{"formula": "tetragonal Rb2CaH4", "sg": "I4/mmm", "xc": "PBEsol", "volume [Å^3/atom]": 20.5, "expt.": "volume 21.57 Å³/atom (diffraction)"}
{"formula": "orthorhombic La2Ag3Cu3Al4", "sg": "Amm2", "case": "uniaxial strain ε = +1.6% along [010]", "xc": "r2SCAN", "volume [Å^3/atom]": 18.7}